DFT results

At the DFT-HSE06 level, BaAgMnSe3 [P21/m] shows a computed band gap Eg of 0.00 eV.
At the r²SCAN+U level, SrCo3Pd4O12 [Im-3] shows a computed band gap Eg of 0.00 eV.
At the r²SCAN+rVV10 level, C₁₂H₁₂O₇ [P1̄, no. 2] shows a computed band gap Eg of 3.33 eV.
According to DFT-r2SCAN, TaY₂C₂ [C2/c, no. 15] has a computed band gap Eg of 0.00 eV.
At the GW (G0W0 from r²SCAN) level, PtGeSe₄ [C2/m, no. 12] shows a computed band gap Eg of 1.12 eV.
According to DFT-HSE06, PdY₂Sb₂ [P6₃mc, no. 186] has a computed band gap Eg of 0.00 eV.
At the DFT-r2SCAN level, LaCo2B2N [I4/mmm] shows a computed band gap Eg of 0.00 eV.
When Ni2KS2 (I4/mmm) is measured, the band gap is 0 eV (a metal, no gap). According to DFT-HSE06, Ni₂KS₂ [I4/mmm, no. 139] has a computed band gap Eg of 0.00 eV.
According to DFT-HSE06, NaCl-type BiPr (remark: 4f levels left out) has a computed band gap Eg of 0.00 eV.
According to DFT-r2SCAN, NiPdAuZn [F-43m] has a computed band gap Eg of 0.00 eV.
According to DFT-r2SCAN, ScNiRuSi2 [I-4m2] has a computed band gap Eg of 0.00 eV.
At the DFT-HSE06 level, ZnSiAsP [I2₁2₁2₁, no. 24] shows a computed band gap Eg of 1.81 eV.
According to DFT-HSE06, V₂AuO₆ [Ibam, no. 72] has a computed band gap Eg of 1.63 eV.
According to DFT-r2SCAN, In₆Rh [P4/mmm, no. 123] has a computed band gap Eg of 0.00 eV.
At the DFT-r2SCAN level, Ti2AuN [Cmcm] shows a computed band gap Eg of 0.00 eV.
At the DFT-HSE06 level, NbRbTeO₆ [Imma, no. 74] shows a computed band gap Eg of 4.08 eV.
At the DFT-HSE06 level, NbAu₃Te₄ [P4̄3m, no. 215] shows a computed band gap Eg of 1.57 eV.
At the DFT-HSE06 level, IrTiSr₂O₆ [Fm3̄m, no. 225] shows a computed band gap Eg of 0.00 eV.
At the DFT-HSE06 level, Eu2Sc2Ge2O [I4/mmm] shows a computed band gap Eg of 0.00 eV.
According to DFT-r2SCAN, ZnRh₂Hf [Fm3̄m, no. 225] has a computed band gap Eg of 0.00 eV.
According to DFT-r2SCAN, AgPtF5 [C2/c] has a computed band gap Eg of 0.42 eV.
According to DFT-r2SCAN, Rb3ErF6 [Fm-3m] (remark: 4f levels left out) has a computed band gap Eg of 6.66 eV.
At the DFT-HSE06 level, FeAu2ScO6 [C2/c] shows a computed band gap Eg of 2.11 eV.
At the DFT-HSE06 level, Li2VWO6 [P1] shows a computed band gap Eg of 2.74 eV.